GeSn7 (space group P-43m), -1.6% uniaxial strain along [110] by DFT-r2SCAN => average DOS within approximately ±0.2 eV of the Fermi level 0.054 states/eV per atom, strain energy 2.013 meV atom⁻¹, stress along the uniaxial loading direction (positive for tension) -1.155 GPa
HfZr₂RuN₂ (space group Amm2) by DFT-PBE => average DOS within approximately ±0.2 eV of the Fermi level 0.667 states/eV per atom
Pt₂Ni₂SiGe₃ (space group Pm), +0.5% [001] uniaxial strain by DFT-PBEsol => average DOS within approximately ±0.2 eV of the Fermi level 0.368 states/eV per atom, strain energy 0.131 meV atom⁻¹, stress along the uniaxial loading direction (positive for tension) 0.608 GPa
InTlBi2 (space group P3m1) by DFT-r2SCAN (remark: doubtful) => average DOS within approximately ±0.2 eV of the Fermi level 0.074 states/eV per atom
Fe5Co3 (space group Im-3m) by DFT-PBEsol => average DOS within approximately ±0.2 eV of the Fermi level 0.413 states/eV per atom, spin polarization P close to the Fermi level -21.19 %, maximum atom-resolved spin moment 2.667 μ_B
CoNi3Ge4 (space group Pm), -2.4% biaxial strain in the (001) plane by DFT-PBE => average DOS within approximately ±0.2 eV of the Fermi level 0.323 states/eV per atom
RuPt (space group P-6m2) by DFT-r2SCAN => average DOS within approximately ±0.2 eV of the Fermi level 1.327 states/eV per atom, average band velocity magnitude at EF 3.700 10⁵ m/s
MoWO₅ (space group I4mm) by DFT-PBEsol => average DOS within approximately ±0.2 eV of the Fermi level 0.395 states/eV per atom
rutile tantalum dioxide by DFT-PBE => average DOS within approximately ±0.2 eV of the Fermi level 0.402 states/eV per atom
ordered Hf₀.₂₅Ti₀.₇₅Si (space group Pm), under biaxial strain of -1% in the (001) plane by rSCAN => average DOS within approximately ±0.2 eV of the Fermi level 0.269 states/eV per atom
SrPt2As2 (space group P4/nmm) by revPBE => average DOS within approximately ±0.2 eV of the Fermi level 0.560 states/eV per atom
GdLaPd₄ (space group F4̄3m), under biaxial strain of +2% in the (001) plane by DFT-PBEsol (remark: doubtful) => average DOS within approximately ±0.2 eV of the Fermi level 0.466 states/eV per atom, spin polarization P close to the Fermi level -30.68 %
Re2AuGa (space group P4/mmm) by optB88-vdW => average DOS within approximately ±0.2 eV of the Fermi level 0.785 states/eV per atom, average band velocity magnitude at EF 4.592 10⁵ m/s
Fe₂CoPd (space group P4/mmm), under biaxial strain of -4.5% in the (001) plane by DFT-r2SCAN => average DOS within approximately ±0.2 eV of the Fermi level 0.596 states/eV per atom, average band velocity magnitude at EF 4.227 10⁵ m/s, spin polarization P close to the Fermi level -56.01 %, maximum atom-resolved spin moment 3.124 μ_B
TiReS₃Se (space group P3m1), constrained to the WReS₃Se lattice by PBE+D3(BJ) => average DOS within approximately ±0.2 eV of the Fermi level 0.637 states/eV per atom, spin polarization P close to the Fermi level 24.57 %, maximum atom-resolved spin moment 0.424 μ_B
Co2PdSi6 (space group Immm) by PW91 => average DOS within approximately ±0.2 eV of the Fermi level 0.282 states/eV per atom
ordered Hf₀.₅Zr₀.₅Si (space group P4/mmm) by DFT (LDA) => average DOS within approximately ±0.2 eV of the Fermi level 0.247 states/eV per atom, average band velocity magnitude at EF 3.834 10⁵ m/s
hcp scandium (space group P6₃/mmc), pressurized to 3 GPa by DFT-PBE => average DOS within approximately ±0.2 eV of the Fermi level 1.899 states/eV per atom, average band velocity magnitude at EF 2.465 10⁵ m/s, directionally averaged bare plasma frequency 3.975 eV, Drude ħω_p (ab-plane component) 3.236 eV, free-carrier plasma energy in the c direction 5.143 eV, product of resistivity and electron mean free path, averaged over directions 8.640 10⁻¹⁶ Ω m²
NaAuH₂O₂ (space group Pm) by SCAN => average DOS within approximately ±0.2 eV of the Fermi level 0.106 states/eV per atom
Ba2TiRuO6 (space group P4/mmm), -1% biaxial strain in the (001) plane by DFT-r2SCAN => average DOS within approximately ±0.2 eV of the Fermi level 0.136 states/eV per atom, spin polarization P close to the Fermi level -59.67 %, maximum atom-resolved spin moment 1.372 μ_B
bcc chromium by DFT-r2SCAN => average DOS within approximately ±0.2 eV of the Fermi level 0.615 states/eV per atom, average band velocity magnitude at EF 5.641 10⁵ m/s, G_VRH 142.7 GPa, E_Hill 367.1 GPa, single-crystal elastic constant C11 570.1 GPa, single-crystal elastic constant C12 145.1 GPa [measured: shear modulus 115.3 GPa (bcc), Young's modulus 278.38 GPa (cubic, 298 K), C11 350 GPa (single crystal, 300 K), C12 66 GPa (single crystal)]
nickel monoaluminide (space group R3̄m) by DFT-PBE => average DOS within approximately ±0.2 eV of the Fermi level 0.385 states/eV per atom, average band velocity magnitude at EF 6.501 10⁵ m/s
NbTa₅ (space group Cmmm) by DFT-PBE => average DOS within approximately ±0.2 eV of the Fermi level 1.290 states/eV per atom
MgLiSn (space group F4̄3m), uniaxial strain ∥ [111]: +3%, transverse dimensions constant by DFT-PBE => average DOS within approximately ±0.2 eV of the Fermi level 0.442 states/eV per atom, average band velocity magnitude at EF 8.195 10⁵ m/s
NbTi₂MoN₄ (space group P4/mmm), pressurized to 8 GPa by DFT-r2SCAN => average DOS within approximately ±0.2 eV of the Fermi level 0.503 states/eV per atom
tungsten triselenide (space group Pm3̄m) by DFT-PBE => average DOS within approximately ±0.2 eV of the Fermi level 0.730 states/eV per atom, average band velocity magnitude at EF 5.687 10⁵ m/s
TaMoSSe3 (space group P3m1), +1% biaxial strain in the (0001) plane, other dimensions held by DFT (LDA) => average DOS within approximately ±0.2 eV of the Fermi level 0.452 states/eV per atom
NiAs-type PtSn by DFT-PBEsol => average DOS within approximately ±0.2 eV of the Fermi level 0.366 states/eV per atom, average band velocity magnitude at EF 9.672 10⁵ m/s, directionally averaged bare plasma frequency 7.285 eV, Drude ħω_p (ab-plane component) 7.941 eV, free-carrier plasma energy in the c direction 5.752 eV, product of resistivity and electron mean free path, averaged over directions 10.14 10⁻¹⁶ Ω m²
AuIn₄ (space group Ccce) by LAK => average DOS within approximately ±0.2 eV of the Fermi level 0.368 states/eV per atom
ThPt2Si2 (space group I4/mmm), -2.4% biaxial strain in the (100) plane by DFT-r2SCAN => average DOS within approximately ±0.2 eV of the Fermi level 0.425 states/eV per atom, strain energy 20.26 meV atom⁻¹, mean in-plane stress σ∥ (positive = tensile) -7.805 GPa
GaAlO₃ (space group Pm3̄m) by DFT-PBEsol => average DOS within approximately ±0.2 eV of the Fermi level 0.420 states/eV per atom
B27-titanium monoboride by WC => average DOS within approximately ±0.2 eV of the Fermi level 0.493 states/eV per atom